Calculated properties

SrPdBr6 in R-3; evGW0@PBEsol; calculated smallest valence-to-conduction band gap at the same k-point 2.536 eV
K3YNb2O8 in P-3m1; r2SCAN; average electron effective mass 1.04 m_e
Sn5Ge2Si3 in R3m, at 2 GPa; HSE06; average volume per atom 27.0 Å³ per atom
InNiSc₂ in P4/mmm; MACE-MPA-0 (machine-learned potential); enthalpy of formation -0.47 eV/atom
As₆C₆Mn₂Ru in P-31m; HISS; average volume per atom 22.6 Å³ per atom
AgCaSi₂Zn in I-4m2; OFR2; average volume per atom 18.1 Å³ per atom
Ti₂W in I4/mmm; r2SCAN; density 9.339 g/cm3; avg. NN distance r_NN 2.707 Å; a 3.223 Å; lattice parameter c 9.570 Å; avg. NN distance at the Ti site (14 neighbors) 2.982 Å
Na6In2As3P in Cm; PBEsol; enthalpy of formation -0.38 eV/atom
GeN₄SiZn₂ in Pc; r2SCAN; average electron effective mass 0.27 m_e
Al₄NiPb in P4/mmm; LDA (remark: without LO-TO splitting); highest phonon wavenumber at q = 0 (without LO–TO splitting) 332 cm^-1
Ga₂In₂S₃Se in R3m, +1% isotropic strain within the (0001) plane; r2SCAN+D3(BJ); min. optical phonon freq. at Γ (imag. as negative) 21.11 cm^-1
MgN₂Ti in Pmmn; PET-OMAD-S (machine-learned potential); average volume per atom 11.8 Å³ per atom
sodium aluminate in I-42d; HSE06+BSE; binding energy of the lowest zero-momentum exciton 0.874 eV; 589 nm refractive index with excitonic contributions included 1.697 [measured: NaAlO2 (Pna21): refractive index 1.566 (at 589 nm)]
In2CuGa3O6 in C2/m; HSE12s; density of electronic states g(E) within roughly 0.4 eV on either side of the Fermi level 0.167 states/eV per atom; formation energy referenced to the R-3m phases of CuGaO₂ and InGaO₂ 126.0 meV per atom
Al₂BInN₄ in P-42m, +1% isotropic strain within the (001) plane; MS2; average volume per atom 10.3 Å³ per atom
silicon carbide in C2/m, -3.6% uniaxial strain parallel to [100]; r2SCAN; strain energy 19.27 meV per atom; applied uniaxial stress (σ > 0 for tension) -15.92 GPa
InNSc₂Y in P4/mmm, +0.75% uniaxial strain parallel to [110]; r2SCAN; mean lateral strain ε_lat -0.112 %
wurtzite indium arsenide, -0.8% uniaxial strain parallel to [0001]; GW (G0W0 from HSE06); calculated smallest valence-to-conduction band gap at the same k-point 0.593 eV [measured: InAs (wurtzite, P63mc): band gap 0.48 eV (nanostructure, 10 K, polarized photocurrent spectroscopy)]
YSc3Ga2N6 in P2/m; SevenNet-0+D3(BJ) (machine-learned potential); bulk modulus B 220 GPa
Sn2ZrS3Se3 in P3m1, at 2 GPa; optB88-vdW; calculated smallest valence-to-conduction band gap at the same k-point 0.889 eV
O₅Sc₂Sr₂ in P4/mmm; BLYP; hole effective mass (harmonic mean over directions) 1.240 m_e; elastic stiffness coefficient c11 147.2 GPa; elastic stiffness coefficient c12 156.2 GPa; elastic stiffness coefficient c13 57.39 GPa; elastic stiffness coefficient c33 151.3 GPa
Al₃InS₂Se₄ in P1; r2SCAN; enthalpy of formation -0.99 eV/atom
Li₃O₄Rh in Cmmm, -1% isotropic strain within the (010) plane; TASK; max. atomic spin moment m_s 1.064 μB
InPd₂Ti in P4/mmm; PBEsol; ρ_0λ within the basal plane 13.25 10⁻¹⁶ Ω m²; bulk resistivity × MFP, c direction 29.27 10⁻¹⁶ Ω m²
Ag₂PdSc₃ in P4/mmm; TM; average volume per atom 19.0 Å³ per atom
AsGa₄P₂Sb in P3m1; PBEsol; enthalpy of formation -0.25 eV/atom
BrIPb in R-3m; HSE06+D3; calculated band-gap energy 2.83 eV
ZnSnSeO6 in P312; LDA; min. optical phonon freq. at Γ (imag. as negative) 106.4 cm^-1
Al₅AsNb₃ in C2; HSE06; enthalpy of formation -0.40 eV/atom
ordered Hf₀.₅Ti₀.₅Au in P4mm, -2.25% isotropic strain within the (001) plane; LDA; average volume per atom 16.9 Å³ per atom
Au₂CaGa₂Sr in P-3m1, -0.75% uniaxial strain parallel to [1-100]; SevenNet-0 (machine-learned potential); strain energy 0.225 meV per atom; applied uniaxial stress (σ > 0 for tension) -0.397 GPa
C₂Zr₃ in R-3m; PBEsol+SOC (remark: doubtful: it includes the strain energy of another functional's geometry); enthalpy of formation -0.79 eV/atom